Calculated properties

| compound | symmetry | case | theory | remark | result | experiment |
|---|---|---|---|---|---|---|
| SrPt3Ga2 | No. 191 | - | MS1 | - | mean atomic volume 18.1 Å3/atom | - |
| SrAg2SiTe4 | I222 | - | HSE | - | theoretical direct band gap 0.307 eV; hole eff. mass (directional harmonic avg.) 0.254 mₑ | - |
| Zn2SeTe | R3m | - | GGA-PBEsol | - | min. optical phonon freq. at Γ (imag. as negative) 45.09 cm^-1 | - |
| Al6PAs5 | No. 115 | under 1 GPa | r²SCAN+rVV10 | - | theoretical direct band gap 1.709 eV | - |
| W3TiC4 | Cmmm | - | r²SCAN | - | near-Fermi-level density of states (DOS, window half-width ≈ 0.2 eV) 0.416 states/eV per atom | - |
| Ag2In2Se3S | No. 6 | uniaxial [010] strain of -1% | OFR2 | - | near-Fermi-level density of states (DOS, window half-width ≈ 0.2 eV) 0.052 states/eV per atom; strain energy 0.283 meV atom⁻¹; uniaxial normal stress (compression negative) -0.361 GPa | - |
| AcSBr | P4/nmm | +2.4% uniaxial strain along [001] | GGA-PBEsol | - | static dielectric constant κ 12.7 | - |
| Sr5Se4Te | I4/m | - | r²SCAN+rVV10 | - | mean atomic volume 31.7 Å3/atom | - |
| TiMo2Ir | F-43m | - | PBEsol+DMFT | - | theoretical band-gap energy 0.00 eV | - |
| SiN2 | Pa-3 | +2% uniaxial strain along [111] | HSE | - | theoretical direct band gap 7.101 eV | - |
| AuIrS2 | R-3m | -2% uniaxial strain along [0001] | RS-DDH | - | theoretical direct band gap 2.275 eV | - |
| Pd2AgS3 | No. 164 | - | optB88-vdW | - | mean atomic volume 18.5 Å3/atom | - |
| ScPdAg | I4mm | - | GGA-PBEsol | - | mean atomic volume 17.2 Å3/atom | - |
| ordered In0.2Ga0.8P | No. 160 | uniaxial [0001] strain of -1% | r²SCAN | - | strain energy 1.069 meV atom⁻¹; uniaxial normal stress (compression negative) -1.607 GPa | - |
| CdSb-type zinc monoarsenide | - | uniaxial [010] strain of -1.6% | r²SCAN | - | min. optical phonon freq. at Γ (imag. as negative) 56.51 cm^-1; direction-averaged lattice contribution to the thermal conductivity at 300 K 3.321 W/m-K; orientation-averaged phonon thermal conductivity at 300 K for isotopically pure material 3.337 W/m-K | unstrained ZnAs (Pbca): thermal conductivity = 2 W/(m K) (295 K, total conductivity measured at 2-400 K) |
| CdSnSeTe | No. 166 | - | PET-OMat-S (machine-learned potential) | without LO-TO splitting | highest phonon wavenumber at q = 0 (without LO–TO splitting) 140 cm^-1 | - |
| ScAuTe3 | No. 36 | - | r²SCAN+rVV10 | - | E_f -0.59 eV per atom | - |
| Ge3C | No. 166 | - | r²SCAN | - | near-Fermi-level density of states (DOS, window half-width ≈ 0.2 eV) 0.073 states/eV per atom | - |
| BaCaAuP | No. 216 | - | WC | - | hole eff. mass (directional harmonic avg.) 0.246 mₑ; Voigt–Reuss–Hill shear modulus 18.38 GPa; Hill Young's modulus EH 49.18 GPa; elastic constant C11 101.2 GPa; elastic constant C12 25.45 GPa | - |
| AgBS2 | No. 15 | -2% biaxial strain parallel to (001) | ωB97X | - | theoretical band-gap energy 7.28 eV | - |
| MgTiCuZn | No. 216 | under 10 GPa | DFT-LDA | - | near-Fermi-level density of states (DOS, window half-width ≈ 0.2 eV) 0.491 states/eV per atom; average Fermi velocity 4.349 10⁵ m/s | - |
| hexagonal mercury oxide | - | - | RPA@r²SCAN | - | E_f -0.40 eV per atom | formation enthalpy = -21.4 kcal/mol (hexagonal, 298 K) |
| CaInVF6 | No. 149 | - | r²SCAN+rVV10 | - | mean atomic volume 17.2 Å3/atom | - |
| BeZnSe2 | No. 31 | - | r²SCAN | - | static dielectric constant κ 8.6 | - |